- orthorhombic La2Ti2O7 (No. 36): r²SCAN (remark: doubtful) hole mass (harmonic mean over directions) 3.889 m_e
- Mg2ZrSiO6 (R3): r2SCAN+rVV10 (remark: doubtful) hole mass (harmonic mean over directions) 1.819 m_e
- orthorhombic CuAuBrI (No. 25): PBE+U hole mass (harmonic mean over directions) 0.206 m_e
- trigonal SnSi5C6 (No. 156): LDA hole mass (harmonic mean over directions) 0.624 m_e
- Sn2PO4Cl (Ama2), +1.6% biaxial strain in the (001) plane: PBEsol hole mass (harmonic mean over directions) 0.689 m_e, energy relative to the unstrained cell 1.799 meV/atom, mean in-plane stress, positive in tension 1.262 GPa
- α-LiH2N (No. 82): AM05 hole mass (harmonic mean over directions) 3.961 m_e
- cubic SnTiO3 (Pm-3m): WC hole mass (harmonic mean over directions) 0.337 m_e
- monoclinic CdNiCl4 (No. 12): LDA+U (remark: doubtful) hole mass (harmonic mean over directions) 1.331 m_e
- rhombohedral Cs2HfCl3I3 (No. 160): PBE hole mass (harmonic mean over directions) 0.891 m_e
- monoclinic HfZrTi2O8 (No. 6), biaxially strained by +0.8% in the (001) plane: PBE (remark: doubtful) hole mass (harmonic mean over directions) 2.671 m_e
- monoclinic Y3In4N7 (No. 12): PW91 (remark: doubtful) hole mass (harmonic mean over directions) 0.615 m_e
- γ-Ge3N4: LDA (remark: doubtful) hole mass (harmonic mean over directions) 0.790 m_e
- trigonal ordered In0.75Ga0.25Se (No. 156), uniaxially strained by -0.75% along [1-100]: PBEsol+D3(BJ) hole mass (harmonic mean over directions) 0.110 m_e
- Pb2ZnO3 (C2/m): PBEsol (remark: doubtful) hole mass (harmonic mean over directions) 1.040 m_e
- monoclinic PbGe3Se4 (No. 6): r2SCAN+rVV10 hole mass (harmonic mean over directions) 0.464 m_e
- rhombohedral ordered AlP0.875As0.125 (No. 146): PBE hole mass (harmonic mean over directions) 0.295 m_e
- monoclinic In2Ga2P3As (No. 6), in the In2Al2P3As lattice: PBEsol (remark: doubtful: the gap is so narrow that the bands may be inverted) hole mass (harmonic mean over directions) 0.094 m_e
- TiGeO4 (R-3m), on the lattice of SnGeO4: r²SCAN (remark: doubtful) hole mass (harmonic mean over directions) 2.083 m_e
- cubic CsPbBr3 (No. 221), uniaxially strained by -1.6% along [111]: r²SCAN hole mass (harmonic mean over directions) 0.176 m_e, energy relative to the unstrained cell 0.476 meV/atom, uniaxial stress, positive in tension -0.214 GPa; vs measured: unstrained CsPbBr3 (Pnma): hole mass = 0.24 m_e (single crystal, angle-resolved photoelectron spectroscopy)
- zincblende GaP (No. 216), at 3 GPa: PBEsol hole mass (harmonic mean over directions) 0.217 m_e; vs measured: GaP (F-43m) at ambient pressure: hole mass = 0.5 m_e (298 K)
- monoclinic Mg2GeSiN4 (No. 7): revPBE+D3(BJ) hole mass (harmonic mean over directions) 1.663 m_e
- LaYAl2O6 (P4/mmm), +2.25% shear strain between [110] and [001]: PBE (remark: doubtful) hole mass (harmonic mean over directions) 0.857 m_e
- orthorhombic AsNbO4 (No. 65): LDA hole mass (harmonic mean over directions) 1.667 m_e
- tetragonal RbLaSn2O6 (No. 123): PBE (remark: doubtful) hole mass (harmonic mean over directions) 1.998 m_e